DFT results

With r2SCAN shifted to the HSE06 gap+SOC, we obtain for AgBiSeS (space group P63mc) a static index of refraction (electronic only) of 3.82, a high-frequency dielectric constant ε∞ of 14.6, a 589 nm refractive index of 4.05, a long-wavelength birefringence of 0.500, a birefringence at a wavelength of 589 nm of 0.004 and a photon energy hν at the 1 per micron onset of direct absorption of 1.11 eV.
Calculations on LiAg2PdCl6 (space group P1) with r2SCAN shifted to the HSE06 gap yield a static index of refraction (electronic only) of 2.23, a high-frequency dielectric constant ε∞ of 4.99, a 589 nm refractive index of 2.16, a long-wavelength birefringence of 0.173, a birefringence at a wavelength of 589 nm of 0.325 and a photon energy hν at the 1 per micron onset of direct absorption of 1.74 eV.
Calculations on (XeF2)(IF5) (space group I4/m) with r2SCAN+rVV10 shifted to the HSE06 gap yield a static index of refraction (electronic only) of 1.65, a high-frequency dielectric constant ε∞ of 2.72, a 589 nm refractive index of 1.67, a long-wavelength birefringence of 0.220, a birefringence at a wavelength of 589 nm of 0.237 and an Abbe number of 38.
Calculations on RbFeBr3 (space group C2/c) with r2SCAN+U+rVV10 shifted to the HSE06 gap yield a static index of refraction (electronic only) of 1.85, a high-frequency dielectric constant ε∞ of 3.43, a 589 nm refractive index of 1.90, a long-wavelength birefringence of 0.039, a birefringence at a wavelength of 589 nm of 0.048 and an Abbe number of 26.
Calculations on AuAsTe2 (space group P2) with r2SCAN+rVV10 shifted to the HSE06 gap yield a static index of refraction (electronic only) of 4.16, a high-frequency dielectric constant ε∞ of 17.3, a 589 nm refractive index of 4.93, a long-wavelength birefringence of 1.028, a birefringence at a wavelength of 589 nm of 1.240 and a photon energy hν at the 1 per micron onset of direct absorption of 1.11 eV.
Calculations on CuWO3F2 (space group P21/m) with r2SCAN shifted to the HSE06 gap yield a static index of refraction (electronic only) of 1.88, a high-frequency dielectric constant ε∞ of 3.54, a 589 nm refractive index of 1.92, a long-wavelength birefringence of 0.085, a birefringence at a wavelength of 589 nm of 0.095 and an Abbe number of 36.
Calculations on Zn2(BO3)Cl (space group R-3c) with r2SCAN shifted to the HSE06 gap yield a static index of refraction (electronic only) of 1.57, a high-frequency dielectric constant ε∞ of 2.46, a 589 nm refractive index of 1.58, a long-wavelength birefringence of 0.047, a birefringence at a wavelength of 589 nm of 0.052 and an Abbe number of 49.
With r2SCAN shifted to the HSE06 gap+SOC, we obtain for Sr2CaTe3 (space group P-3m1) a static index of refraction (electronic only) of 2.35, a high-frequency dielectric constant ε∞ of 5.54, a 589 nm refractive index of 2.53, a long-wavelength birefringence of 0.002, a birefringence at a wavelength of 589 nm of 0.003 and a photon energy hν at the 1 per micron onset of direct absorption of 3.08 eV.
With r2SCAN+U shifted to the HSE06 gap, we obtain for MgNiCo2O6 (space group P-1) a static index of refraction (electronic only) of 2.51, a high-frequency dielectric constant ε∞ of 6.29, a 589 nm refractive index of 3.09, a long-wavelength birefringence of 0.587, a birefringence at a wavelength of 589 nm of 1.417 and a photon energy hν at the 1 per micron onset of direct absorption of 2.11 eV.
Calculations on K2BiF8 (space group C2/m) with r2SCAN shifted to the HSE06 gap yield a static index of refraction (electronic only) of 1.46, a high-frequency dielectric constant ε∞ of 2.14, a 589 nm refractive index of 1.48, a long-wavelength birefringence of 0.138, a birefringence at a wavelength of 589 nm of 0.166 and an Abbe number of 29.
Calculations on C4H9N3O6 (space group P1) with r2SCAN+rVV10 shifted to the HSE06 gap yield a static index of refraction (electronic only) of 1.58, a high-frequency dielectric constant ε∞ of 2.48, a 589 nm refractive index of 1.59, a long-wavelength birefringence of 0.080, a birefringence at a wavelength of 589 nm of 0.083 and an Abbe number of 53.
Calculations on β-zinc diphosphide with r2SCAN shifted to the HSE06 gap yield a static index of refraction (electronic only) of 2.96, a high-frequency dielectric constant ε∞ of 8.78, a 589 nm refractive index of 3.16, a long-wavelength birefringence of 0.136, a birefringence at a wavelength of 589 nm of 0.151 and a photon energy hν at the 1 per micron onset of direct absorption of 1.53 eV. Measurements on ZnP2 (P41212) find a refractive index of 3.115 (single crystal, at 632.8 nm, along c, 293 K).
With r2SCAN+rVV10 shifted to the HSE06 gap, we obtain for Cu(CO)(HSO4) (space group P21/c) a static index of refraction (electronic only) of 1.64, a high-frequency dielectric constant ε∞ of 2.70, a 589 nm refractive index of 1.67, a long-wavelength birefringence of 0.214, a birefringence at a wavelength of 589 nm of 0.235 and an Abbe number of 38.
Calculations on Ca2MgPoO6 (space group P21/c) with r2SCAN shifted to the HSE06 gap yield a static index of refraction (electronic only) of 1.99, a high-frequency dielectric constant ε∞ of 3.95, a 589 nm refractive index of 2.06, a long-wavelength birefringence of 0.014, a birefringence at a wavelength of 589 nm of 0.013 and an Abbe number of 17.
Calculations on LiSnSbS4 (space group Imma) with r2SCAN shifted to the HSE06 gap yield a static index of refraction (electronic only) of 2.84, a high-frequency dielectric constant ε∞ of 8.07, a 589 nm refractive index of 2.68, a long-wavelength birefringence of 0.020, a birefringence at a wavelength of 589 nm of 0.280 and a photon energy hν at the 1 per micron onset of direct absorption of 1.64 eV.
Calculations on gallium iodate (space group P63) with r2SCAN shifted to the HSE06 gap yield a static index of refraction (electronic only) of 2.00, a high-frequency dielectric constant ε∞ of 4.00, a 589 nm refractive index of 2.05, a long-wavelength birefringence of 0.140, a birefringence at a wavelength of 589 nm of 0.154 and an Abbe number of 27.
Calculations on Na2InVF6 (space group P1) with r2SCAN+U shifted to the HSE06 gap yield a static index of refraction (electronic only) of 1.59, a high-frequency dielectric constant ε∞ of 2.52, a 589 nm refractive index of 1.62, a long-wavelength birefringence of 0.010, a birefringence at a wavelength of 589 nm of 0.016 and an Abbe number of 27.
With r2SCAN shifted to the HSE06 gap, we obtain for SrBi2PtO6 (space group R3) a static index of refraction (electronic only) of 2.43, a high-frequency dielectric constant ε∞ of 5.90, a 589 nm refractive index of 2.58, a long-wavelength birefringence of 0.044, a birefringence at a wavelength of 589 nm of 0.055 and a photon energy hν at the 1 per micron onset of direct absorption of 2.67 eV.
Calculations on BaTi(PO4)2 (space group C2/m) with r2SCAN shifted to the HSE06 gap yield a static index of refraction (electronic only) of 1.78, a high-frequency dielectric constant ε∞ of 3.17, a 589 nm refractive index of 1.82, a long-wavelength birefringence of 0.052, a birefringence at a wavelength of 589 nm of 0.063 and an Abbe number of 29.
With r2SCAN+rVV10 shifted to the HSE06 gap, we obtain for BaPbTeSe (space group P4/mmm) a static index of refraction (electronic only) of 3.33, a high-frequency dielectric constant ε∞ of 11.1, a 589 nm refractive index of 5.34, a long-wavelength birefringence of 0.431, a birefringence at a wavelength of 589 nm of 1.730 and a photon energy hν at the 1 per micron onset of direct absorption of 1.74 eV.
Calculations on NaAg2GeF8 (space group P2/m) with r2SCAN+rVV10 shifted to the HSE06 gap yield a static index of refraction (electronic only) of 1.92, a high-frequency dielectric constant ε∞ of 3.69, a 589 nm refractive index of 1.27, a long-wavelength birefringence of 0.985, a birefringence at a wavelength of 589 nm of 0.956 and a photon energy hν at the 1 per micron onset of direct absorption of 1.28 eV.
Calculations on AsSF (space group P21/m) with r2SCAN+rVV10 shifted to the HSE06 gap yield a static index of refraction (electronic only) of 2.19, a high-frequency dielectric constant ε∞ of 4.78, a 589 nm refractive index of 2.29, a long-wavelength birefringence of 0.634, a birefringence at a wavelength of 589 nm of 0.737 and an Abbe number of 16.
Calculations on K2CaUS4 (space group P2/m) with r2SCAN+rVV10 shifted to the HSE06 gap yield a static index of refraction (electronic only) of 2.06, a high-frequency dielectric constant ε∞ of 4.26, a 589 nm refractive index of 2.15, a long-wavelength birefringence of 0.160, a birefringence at a wavelength of 589 nm of 0.235 and a photon energy hν at the 1 per micron onset of direct absorption of 2.83 eV.
Calculations on Na2HfSeS2 (space group C2/m) with r2SCAN shifted to the HSE06 gap yield a static index of refraction (electronic only) of 2.38, a high-frequency dielectric constant ε∞ of 5.64, a 589 nm refractive index of 2.55, a long-wavelength birefringence of 0.132, a birefringence at a wavelength of 589 nm of 0.187 and an Abbe number of 9.4.
With r2SCAN shifted to the HSE06 gap, we obtain for Sr3AgSbO6 (space group R-3c) a static index of refraction (electronic only) of 1.90, a high-frequency dielectric constant ε∞ of 3.62, a 589 nm refractive index of 1.94, a long-wavelength birefringence of 0.038, a birefringence at a wavelength of 589 nm of 0.043 and an Abbe number of 37.
With r2SCAN+rVV10 shifted to the HSE06 gap, we obtain for C7H7MnN7O (space group Cc) a static index of refraction (electronic only) of 1.86, a high-frequency dielectric constant ε∞ of 3.46, a 589 nm refractive index of 1.94, a long-wavelength birefringence of 0.169, a birefringence at a wavelength of 589 nm of 0.168 and a photon energy hν at the 1 per micron onset of direct absorption of 2.51 eV.
With r2SCAN+rVV10 shifted to the HSE06 gap, we obtain for CdGa2I6 (space group R3) a static index of refraction (electronic only) of 2.26, a high-frequency dielectric constant ε∞ of 5.10, a 589 nm refractive index of 2.41, a long-wavelength birefringence of 0.105, a birefringence at a wavelength of 589 nm of 0.098 and a photon energy hν at the 1 per micron onset of direct absorption of 3.09 eV.
With r2SCAN+rVV10 shifted to the HSE06 gap, we obtain for Cs2SiOSe2 (space group C2/m) a static index of refraction (electronic only) of 1.87, a high-frequency dielectric constant ε∞ of 3.51, a 589 nm refractive index of 1.93, a long-wavelength birefringence of 0.197, a birefringence at a wavelength of 589 nm of 0.233 and an Abbe number of 22.
With r2SCAN+rVV10 shifted to the HSE06 gap, we obtain for C6H8Mn3O10P2 (space group P21/c) a static index of refraction (electronic only) of 1.58, a high-frequency dielectric constant ε∞ of 2.50, a 589 nm refractive index of 1.60, a long-wavelength birefringence of 0.079, a birefringence at a wavelength of 589 nm of 0.083 and an Abbe number of 59.
With r2SCAN shifted to the HSE06 gap, we obtain for LiCu2PSe4 (space group I-42m) a static index of refraction (electronic only) of 2.80, a high-frequency dielectric constant ε∞ of 7.84, a 589 nm refractive index of 3.42, a long-wavelength birefringence of 0.146, a birefringence at a wavelength of 589 nm of 0.365 and a photon energy hν at the 1 per micron onset of direct absorption of 1.95 eV.
Calculations on LiSr2MnH6 (space group Fm-3m) with r2SCAN shifted to the HSE06 gap yield a static index of refraction (electronic only) of 2.08, a high-frequency dielectric constant ε∞ of 4.31, a 589 nm refractive index of 2.15, an Abbe number of 21, a photon energy hν at the 1 per micron onset of direct absorption of 3.56 eV and a calculated E_onset − Eg of 0.22 eV.
Calculations on Cs2WCl2F4 (space group C2/m) with r2SCAN+U+rVV10 shifted to the HSE06 gap yield a static index of refraction (electronic only) of 1.69, a high-frequency dielectric constant ε∞ of 2.86, a 589 nm refractive index of 1.72, a long-wavelength birefringence of 0.115, a birefringence at a wavelength of 589 nm of 0.126 and a photon energy hν at the 1 per micron onset of direct absorption of 3.92 eV.